Calculated properties

At the rigid-ion Morse (force field) level, SrAl2TiO6 (P4/mmm) shows a lowest optical phonon at the zone centre (negative if imaginary) of -244.4 cm⁻¹. At the PET-OMat-S (machine-learned potential) level, the Y-Au-In compound YAu4In (F-43m) shows a lowest optical phonon at the zone centre (negative if imaginary) of -37.69 cm⁻¹. According to PET-OMat-S (machine-learned potential), the barium cadmium phosphide BaCd2P2 (P-3m1) has a lowest optical phonon at the zone centre (negative if imaginary) of 65.94 cm⁻¹. Experimentally, GeO2 (P42/mnm) has an electronic permittivity of 4.4 (along c) and a refractive index of 2.016 (crystalline, 6-coordinated Ge, at 589 nm, mean over crystal directions if anisotropic). According to DFT-PBEsol, argutite (germanium(IV) oxide) (started as rutile) has a lowest optical phonon at the zone centre (negative if imaginary) of 150.7 cm⁻¹, a mean electronic relative permittivity of 4.404 and a long-wavelength refractive index (mean over directions) of 2.099. According to DFT-PBE, lonsdaleite-type elemental tin has a lowest optical phonon at the zone centre (negative if imaginary) of 24.60 cm⁻¹. At the SevenNet-0 (machine-learned potential) level, KLiTaNbO6 (R3) shows a lowest optical phonon at the zone centre (negative if imaginary) of 38.09 cm⁻¹. At the CHGNet 0.3.0 (machine-learned potential) level, the Co-Al compound CoAl3 (Pm-3m) (-3% uniaxial strain along [111]) shows a lowest optical phonon at the zone centre (negative if imaginary) of -93.63 cm⁻¹. According to DFT-PBEsol, osbornite (titanium(III) nitride) (+1% biaxial strain in the (110) plane) has a lowest optical phonon at the zone centre (negative if imaginary) of 503.4 cm⁻¹. According to DFT-PBE, MgCu2-type ScAl2 has a lowest optical phonon at the zone centre (negative if imaginary) of 158.4 cm⁻¹. At the MACE-MPA-0+D3(BJ) (machine-learned potential) level, tellurium-I (+2.4% uniaxial strain along [1-100], other dimensions held) (remark: doubtful: it relaxed to a cell whose proportions differ from the given one's by over 8%) shows a lowest optical phonon at the zone centre (negative if imaginary) of 57.07 cm⁻¹. According to DFT-r2SCAN, the sodium indium sulfide NaInS2 (Pna21) has a lowest optical phonon at the zone centre (negative if imaginary) of 51.13 cm⁻¹, a mean electronic relative permittivity of 4.123 and a long-wavelength refractive index (mean over directions) of 2.031. According to PET-OMat-S (machine-learned potential), a sheet of InTe has a lowest optical phonon at the zone centre (negative if imaginary) of 30.44 cm⁻¹.